Sr₂CuO₂Br₂ [I4/mmm], at the r2SCAN+U+rVV10 geometry by G0W0@r²SCAN (remark: by VASP) → computed energy band gap 2.1 eV
fluorite-type HgF₂ by DFT (PBEsol) → computed energy band gap 0.8 eV
β-HfB₂O₅ by r2SCAN meta-GGA → computed energy band gap 5.0 eV
Pr2Te4O11 [C2/c], on the r2SCAN structure by DD-r²SCANH (remark: 4f levels left out) → computed energy band gap 5.6 eV
Ba3Er2P4S16 [Pbcn] by HSEsol (remark: 4f levels left out) → computed energy band gap 3.4 eV
NaGe₃P₃ [Pmc2₁], r²SCAN-relaxed geometry by PBE0 → computed energy band gap 2.5 eV [observed: optical gap 2.06 eV (at an unstated temperature, by diffuse reflectance)]
Y₃Fe₅O₁₂ [Ia3̄d] by HSE06 hybrid DFT → computed energy band gap 3.2 eV [observed: band gap 3.0 eV]
PrB₆ [Pm3̄m] by HSEsol (remark: 4f levels left out) → computed energy band gap 0.0 eV
Ba₂SmInSe₅ [Cmc2₁] by r2SCAN meta-GGA (remark: 4f levels left out) → computed energy band gap 1.6 eV
ErPdBi [F-43m] by DFT (PBE) (remark: 4f levels left out) → computed energy band gap 0.0 eV
rock-salt PbTe [Fm-3m] by r²SCAN0 → computed energy band gap 1.9 eV [observed: band gap 0.31 eV (direct)]
NaInTe₂ [I4/mcm], at the r2SCAN+rVV10 geometry by r²SCANh → computed energy band gap 1.4 eV